Simulation summary

monoclinic HfTiS3Se (Pm); HSE12; theoretical band gap 1.00 eV
orthorhombic LaTaN2O (Fmmm), ε_biax = +1% in the (100) plane; B3PW91; theoretical band gap 2.00 eV; vs experiment: unstrained LaTaN2O (C2/m): band gap = 1.99 eV (powder, diffuse reflectance)
PtCu (Cmmm); DFT (r2SCAN); theoretical band gap 0.00 eV
monoclinic V10CuAu (C2/m); hybrid DFT (HSE06); theoretical band gap 0.00 eV
orthorhombic Fe2CoAl2Ga2 (Fmmm); DFT (r2SCAN); theoretical band gap 0.00 eV
rhombohedral SnSb2Te4 (R-3m); evGW0@r2SCAN; theoretical band gap 0.40 eV
monoclinic SrGaTaS5 (C2/c); DFT-PBEsol (remark: doubtful: the gap is so narrow that the bands may be crossed or inverted); theoretical band gap 0.13 eV
rhombohedral PdAlSn (R3m), lattice parameters set to PdInSn values; DFT-PBEsol; theoretical band gap 0.00 eV
trigonal In7GaSb5As3 (P3m1), external pressure of 4 GPa; DFT-PBEsol; theoretical band gap 0.00 eV
trigonal Ge3Si4C5 (P3m1); MS-B86bl; theoretical band gap 0.00 eV
monoclinic RbLiH2Br2Cl2 (C2), +2.4% uniaxial strain parallel to [010]; HSEsol; theoretical band gap 5.57 eV
monoclinic C6H4Br2S (P21/c); PBEsol+D3(BJ); theoretical band gap 2.70 eV
Cu2ScAlO4 (R-3m); hybrid DFT (HSE06); theoretical band gap 3.38 eV
tetragonal Hf3FeIr2 (P4/mmm); MS0; theoretical band gap 0.00 eV
tetragonal PtRhNiAl3 (P4mm), -1.2% uniaxial strain parallel to [110]; hybrid DFT (HSE06); theoretical band gap 0.00 eV
Cu2GaAlSe4 (Aem2), +3.6% biaxial strain in the (001) plane; LAK; theoretical band gap 0.33 eV; vs experiment: unstrained CuAl0.5Ga0.5Se2 (alloy): band gap = 2.21 eV (single crystal, 10 K, from A exciton series, wavelength-modulated reflectivity)
In2C3P6 (Cmmm); hybrid DFT (HSE06); theoretical band gap 0.00 eV
trigonal Al3As2Se (P-3m1); vdW-DF-cx; theoretical band gap 0.00 eV
triclinic IAtCl2 (P-1), external pressure of 1 GPa; r2SCAN+D4; theoretical band gap 0.83 eV
orthorhombic Cu2MnZrS4 (Fmm2); HISS; theoretical band gap 2.96 eV
trigonal BTe (P-3m1), lattice parameters set to BSe values; HSE06+D3(BJ); theoretical band gap 0.31 eV
orthorhombic V2WSi6 (C222), +2% uniaxial strain parallel to [001]; hybrid DFT (HSE06); theoretical band gap 0.00 eV
monoclinic Co2PdNi6 (C2/m); MS-B86bl; theoretical band gap 0.00 eV
trigonal Hf5Se9Te (P3m1), ε_biax = -1% in the (0001) plane; TM; theoretical band gap 0.00 eV
tetragonal CuCdHgGaSe4 (I-4); DFT (r2SCAN); theoretical band gap 0.20 eV
AlGaO3 (C2/c), +1.6% biaxial strain in the (001) plane, other dimensions held; hybrid DFT (HSE06); theoretical band gap 4.63 eV; vs experiment: AlGaO3 (alloy, R-3c): band gap = 6.45 eV (film, XPS energy-loss onset)
monoclinic MnPt2Co3 (C2/m); HISS; theoretical band gap 0.00 eV
CsTiI3 (P63/mmc); MS-PBEl; theoretical band gap 0.00 eV
tetragonal LaRuOsSi2 (I-4m2); hybrid DFT (HSE06); theoretical band gap 0.00 eV
tetragonal BaMg2LaFe (P4/mmm), ε_biax = -2% in the (001) plane; TM; theoretical band gap 0.00 eV
trigonal Hg2Be4SeTe5 (P3m1); HSEsol; theoretical band gap 0.70 eV
trigonal Al2TeSe (P3m1); sX-LDA; theoretical band gap 1.24 eV